First-principles data

trigonal Mn2Ga2Ge in No. 164 was studied in TM (remark: doubtful: the cell isn't fully relaxed), where its V/N equals 14.5 Å³/atom. Experimentally, CdTe (F-43m) has a volume of 34.01 Å³/atom (diffraction). CdTe was studied in r²SCAN, where its V/N equals 35.2 Å³/atom. cubic NbFeCoSi in No. 216 was studied in optB88-vdW, where its V/N equals 12.7 Å³/atom. Within GGA-PBEsol, cubic MgSc2O4 in No. 227 is found to have a V/N of 11.9 Å³/atom. rhombohedral LiPtF6 in No. 148 was studied in r²SCAN, where its V/N equals 12.3 Å³/atom. monoclinic Mg6SSe2Te3 in No. 6 (biaxially strained by +2.4% in the (100) plane) was studied in PET-OMAD-S (machine-learned potential), where its V/N equals 29.4 Å³/atom. Experiment gives NiAl (Pm-3m) a volume of 11.96 Å³/atom (diffraction). Within HSE, cubic NiAl in No. 198 is found to have a V/N of 12.0 Å³/atom. monoclinic C2F4 in No. 14 (pressurized to 3 GPa) was studied in rVV10, where its V/N equals 10.6 Å³/atom. Within r²SCAN, rhombohedral Hf2WSn3 in No. 166 is found to have a V/N of 20.9 Å³/atom. Within rVV10, monoclinic InGa5Te3Se3 in No. 8 (-1% axial strain in the [010] direction) is found to have a V/N of 29.2 Å³/atom. cubic CoPdAs in No. 216 was studied in r²SCAN (remark: doubtful: a missing or small moment may come from starting with too little spin, or none), where its V/N equals 14.8 Å³/atom. cubic MgZrIrTl in No. 216 was studied in SG4, where its V/N equals 18.0 Å³/atom. Within GGA-PBEsol, TiNbSi3C5 in P3m1 is found to have a V/N of 11.6 Å³/atom. orthorhombic Mo2IrRh in No. 65 was studied in HSE, where its V/N equals 14.4 Å³/atom. Within BLYP, hexagonal LaPt2Ag3 in No. 191 is found to have a V/N of 21.7 Å³/atom. Within MS-B86bl, CsRbCaFI3 in Imm2 is found to have a V/N of 43.7 Å³/atom. rhombohedral RbGeP in No. 160 was studied in GGA-PBEsol, where its V/N equals 26.3 Å³/atom. Within HSE, tetragonal Pt2AgCu3 in No. 123 is found to have a V/N of 14.0 Å³/atom. Within HSE03, HfNbGe2 in Imm2 is found to have a V/N of 19.3 Å³/atom. Within SevenNet-l3i5 (machine-learned potential), tetragonal PtIrAl2 in No. 119 is found to have a V/N of 14.4 Å³/atom. GeSiC2 in R3m was studied in GFN1-xTB (tight binding), where its V/N equals 12.2 Å³/atom. orthorhombic Ti4N3 in No. 65 (-1.5% axial strain in the [010] direction) was studied in r²SCAN, where its V/N equals 10.7 Å³/atom. InSc3N2As2 in P3m1 was studied in r2SCAN-L, where its V/N equals 20.6 Å³/atom. Within r2SCAN+D3(BJ)-ATM, In7PAs6 in R3m (at 4 GPa) is found to have a V/N of 26.2 Å³/atom.